DFT results

Within PET-OMAD-S (machine-learned potential), rhombohedral ScBN2 (R3m, No. 160) (remark: without LO-TO splitting) is found to have a highest zone-center phonon frequency of 936 cm⁻¹. rhombohedral CBrN (R3m, No. 160) was studied in DFT (LDA) (remark: without LO-TO splitting), where its highest zone-center phonon frequency equals 2218 cm⁻¹. Experimentally, CBrN (Pmmn) has a highest zone-centre phonon of 2190 cm⁻¹ (polycrystal, 78 K, Raman). tetragonal CSe2 (P42/mnm, No. 136) (pressurized to 3 GPa) was studied in optB88-vdW (remark: without LO-TO splitting), where its highest zone-center phonon frequency equals 1240 cm⁻¹. trigonal RbMgBiCl6 (P312, No. 149) was studied in PBEsol+D3(BJ) (remark: doubtful: it relaxed to a cell whose proportions differ from the given one's by over 8%; without LO-TO splitting), where its highest zone-center phonon frequency equals 311 cm⁻¹. TiNi2Pd (P4/mmm) was studied in SevenNet-0 (machine-learned potential) (remark: doubtful: it relaxed to a cell whose proportions differ from the given one's by over 8%; without LO-TO splitting), where its highest zone-center phonon frequency equals 238 cm⁻¹. Within DFT-HSE06, orthorhombic TiRuCoAl (Pmmm, No. 47) (remark: without LO-TO splitting) is found to have a highest zone-center phonon frequency of 399 cm⁻¹. Within DFT-PBEsol, AuBiAs (P213) (remark: without LO-TO splitting) is found to have a highest zone-center phonon frequency of 182 cm⁻¹. trigonal Cd5HgS5Te (P3m1, No. 156) was studied in Stillinger-Weber (force field) (remark: without LO-TO splitting), where its highest zone-center phonon frequency equals 370 cm⁻¹. orthorhombic Ti3Rh6SnPb2 (Immm, No. 71) was studied in MACE-MPA-0 (machine-learned potential) (remark: without LO-TO splitting), where its highest zone-center phonon frequency equals 225 cm⁻¹. rhombohedral BeCd3S2Se2 (R3m, No. 160) was studied in DFT-r2SCAN (remark: without LO-TO splitting), where its highest zone-center phonon frequency equals 590 cm⁻¹. Within DFT-r2SCAN, rhombohedral Ag4Sn (R-3m, No. 166) (remark: without LO-TO splitting) is found to have a highest zone-center phonon frequency of 160 cm⁻¹. Within DFT-PBEsol, tetragonal Ti2InGe (P4/mmm, No. 123) (remark: without LO-TO splitting) is found to have a highest zone-center phonon frequency of 280 cm⁻¹. Within r2SCAN+D3(BJ), C16H30Si2 (P-1) (at 1.5 GPa) (remark: without LO-TO splitting) is found to have a highest zone-center phonon frequency of 3149 cm⁻¹. Within PET-OMat-S (machine-learned potential), monoclinic CaNi5Se6 (C2/m, No. 12) (remark: without LO-TO splitting) is found to have a highest zone-center phonon frequency of 254 cm⁻¹. rhombohedral KTlBr2 (R-3m, No. 166) was studied in DFT-PBEsol (remark: without LO-TO splitting), where its highest zone-center phonon frequency equals 119 cm⁻¹. Within PET-OMat-S (machine-learned potential), tetragonal Ge8S3Se4Te (P4/mmm, No. 123) (remark: without LO-TO splitting) is found to have a highest zone-center phonon frequency of 220 cm⁻¹.